Calculated properties

Calculations on MgGa2SnN4 (space group I-42m) with r²SCAN+rVV10 yield an average volume per atom of 12.5 A^3/atom.

With r²SCAN, we obtain for MnAu5 (space group Pmmn, orthorhombic) an average volume per atom of 17.2 A^3/atom.

With r²SCAN+rVV10, we obtain for CaCo2O4 (space group Pnma) an average volume per atom of 9.2 A^3/atom.

Calculations on SrRhP (space group P21/c, monoclinic) with r²SCAN+rVV10 yield an average volume per atom of 21.2 A^3/atom.

Calculations on BaCu8Mg2V6O26 (space group Pm, monoclinic) with r²SCAN+U yield an average volume per atom of 12.3 A^3/atom.

Calculations on pyrochlore Sm2Sn2O7 with r²SCAN yield an average volume per atom of 13.2 A^3/atom.

With r²SCAN+rVV10, we obtain for CaSb2Te4 (space group R-3m, rhombohedral) an average volume per atom of 32.9 A^3/atom.

Calculations on InSbSe4 (space group P2/m, monoclinic) with r²SCAN+rVV10 yield an average volume per atom of 26.1 A^3/atom.

With r²SCAN+rVV10, we obtain for YHfNi (space group Cmcm) an average volume per atom of 21.7 A^3/atom.

With r²SCAN, we obtain for ZrNbP (space group Pnma, orthorhombic) an average volume per atom of 17.1 A^3/atom. Experimentally, it has a volume of 17.08 Å³/atom (diffraction).

With vdW-DF-cx, we obtain for Bi2SnTe4 (space group R-3m, rhombohedral) an average volume per atom of 33.2 A^3/atom.

With r²SCAN, we obtain for In4AsP3 (space group I-42m) an average volume per atom of 26.4 A^3/atom.

Calculations on Hf2ZnN (space group Cmcm, orthorhombic) with r²SCAN+rVV10 yield an average volume per atom of 14.8 A^3/atom.

With r²SCAN, we obtain for Cs4BaF6 (space group R-3c, rhombohedral) an average volume per atom of 25.9 A^3/atom.

With r²SCAN+rVV10, we obtain for Mg2InSbN4 (space group Pmn21, orthorhombic) an average volume per atom of 13.8 A^3/atom.

With r²SCAN, we obtain for Fe6Ga2Al (space group C2/m, monoclinic) an average volume per atom of 12.5 A^3/atom.

Calculations on Hg4BeS5 (space group I-4, tetragonal) with r²SCAN+rVV10 yield an average volume per atom of 22.7 A^3/atom.

With r²SCAN, we obtain for CoNiGa2 (space group P4/mmm, tetragonal) an average volume per atom of 11.8 A^3/atom.

With r²SCAN+rVV10, we obtain for Cs4MgCl6 (space group R-3c) an average volume per atom of 34.3 A^3/atom.

With r²SCAN, we obtain for Sr2ZnO3 (space group C2/c, monoclinic) an average volume per atom of 15.1 A^3/atom.

Calculations on Cu2SiSe3 (space group P31, trigonal) with r²SCAN+D4 yield an average volume per atom of 20.4 A^3/atom.

Calculations on Ga7Ge2 (space group P-31m, trigonal) with r²SCAN yield an average volume per atom of 18.3 A^3/atom.

Calculations on Ge4SiTe6 (space group Cc) with r²SCAN+rVV10 yield an average volume per atom of 31.4 A^3/atom.

Calculations on Cu3AsS4 (space group P-43m, cubic) with r²SCAN yield an average volume per atom of 18.2 A^3/atom. In the lab, Cu3AsS4 (Pmn21) shows a volume of 18.46 Å³/atom (diffraction).

Calculations on LiHfAu4 (space group C2/m, monoclinic) with r²SCAN yield an average volume per atom of 17.4 A^3/atom.

With GGA-PBEsol, we obtain for ZrSi2-type HfSi2 an average volume per atom of 15.9 A^3/atom. Experimentally, it has a volume of 16.23 Å³/atom (diffraction).

Calculations on BiScS3 (space group R3c, rhombohedral) with HSE yield an average volume per atom of 24.0 A^3/atom.

Calculations on Sr2Ag3In (space group Cm, monoclinic) with r²SCAN yield an average volume per atom of 26.6 A^3/atom.

With r²SCAN, we obtain for LaRh3Sb2 (space group Pnma, orthorhombic) an average volume per atom of 20.5 A^3/atom.

Calculations on Sc3Ti2N4 (space group P-3m1, trigonal) with rev-vdW-DF2 yield an average volume per atom of 11.7 A^3/atom.

Calculations on RbMn2S4 (space group P2/m, monoclinic) with r²SCAN yield an average volume per atom of 23.6 A^3/atom.

With r²SCAN, we obtain for Sr3Ni4Cu2P6 (space group Immm) an average volume per atom of 16.6 A^3/atom.